Compound	Symmetry	Case	Functional	Remark	Result	lab value
cubic BaZrO3	Pm-3m	+3% biaxial strain in the (001) plane	GW (G0W0 from PBEsol)	-	computed smallest direct gap 4.683 eV	unstrained BaZrO3 (cubic perovskite, Pm-3m): smallest direct gap = 4.86 eV (UV-visible transmittance)
L12 Ni3Pt	Pm-3m	-	GGA-PBEsol	-	volume 11.7 Å3/atom	-
ordered W0.25Mo0.75Te2	Imm2	-	r2SCAN+rVV10	doubtful: it includes the strain energy of another functional's geometry	ΔEf -0.24 eV atom⁻¹	-
YAl3O6	C2/m	-	GGA-PBE	-	electron effective mass 0.39 m_e	-
Mg2HgIn2Sn	Pm	-	DFT-LDA	-	volume 22.2 Å3/atom	-
Cs2HfCl6	Fm-3m	-	HSE06@PBE	-	computed band-gap energy 5.81 eV	optical gap = 5.6 eV (powder, photoluminescence excitation maximum of the intrinsic 375 nm emission)
BaPbN2C2S2Cl2	Pm	-0.8% uniaxial strain parallel to [010]	DFT-LDA	-	electron effective mass 0.80 m_e	-
HfMo2N3	P-6m2	-	PET-OMat-S (machine-learned potential)	-	volume 10.7 Å3/atom	-
TiZr2TaSe8	C2/m	biaxially strained by -1.5% in the (100) plane	GFN1-xTB (tight binding)	doubtful: it relaxed to a cell whose proportions differ from the given one's by over 8%	DOS within ~0.4 eV of EF 0.694 states/eV per atom; strain-induced change in total energy 2.842 meV atom⁻¹; average in-plane stress (tensile positive) -1.566 GPa	-
CeS	Fm-3m	-	SevenNet-l3i5 (machine-learned potential)	-	volume 22.9 Å3/atom	volume = 24.11 Å³/atom (diffraction)
Ba3Ti2SnO9	P4/mmm	pressurized to 8 GPa	GGA-PBE	-	relative change in volume ΔV/V0 -4.573 %	-
Te2PbO6	P21/c	-	GGA-PBEsol	-	electron effective mass 2.76 m_e	-
ordered Zr0.5Ti0.5Si2	Amm2	biaxially strained by -3.6% in the (100) plane	GGA-PBEsol	-	computed band-gap energy 0.00 eV	-
ordered GaTe0.5Se0.5	R3m	biaxially strained by -1.5% in the (0001) plane	MACE-MPA-0+D3(BJ) (machine-learned potential)	-	min. optical phonon freq. at Γ (imag. as negative) 51.83 cm⁻¹	-
HfTaTi2Si4	Pmm2	-	r2SCAN meta-GGA	-	DOS within ~0.2 eV of EF 0.527 states/eV per atom	-
SnTi2TeS2Se3	-	sheet	GGA-PBEsol	-	DOS within ~0.2 eV of EF 0.298 states/eV per atom	-
GeSi3O8	C2/m	-1.5% biaxial strain in the (100) plane	SevenNet-l3i5 (machine-learned potential)	-	volume 8.3 Å3/atom	-
AuZnGa4	Pmn21	-	GGA-PBEsol	-	ΔEf -0.10 eV atom⁻¹	-
HfSi3O8	P3m1	-	GGA-PBE	-	hole effective mass (harmonic mean over directions) 1.632 m_e	-
Ge2SbAuTe5	P3m1	-	GGA-PBEsol	-	DOS within ~0.2 eV of EF 0.580 states/eV per atom	-
half-Heusler HfPdSn	F-43m	-	B3PW91	-	computed smallest direct gap 2.196 eV	-
D022 VNi3	-	-	SevenNet-l3i5 (machine-learned potential)	-	volume 11.1 Å3/atom	volume = 11.14 Å³/atom (diffraction)
In2AsSb	P-4m2	-	GGA-PBE	-	volume 33.0 Å3/atom	-
CsCl-type TiRu	-	-	GGA-PBEsol	-	volume 14.1 Å3/atom	volume = 14.47 Å³/atom (diffraction)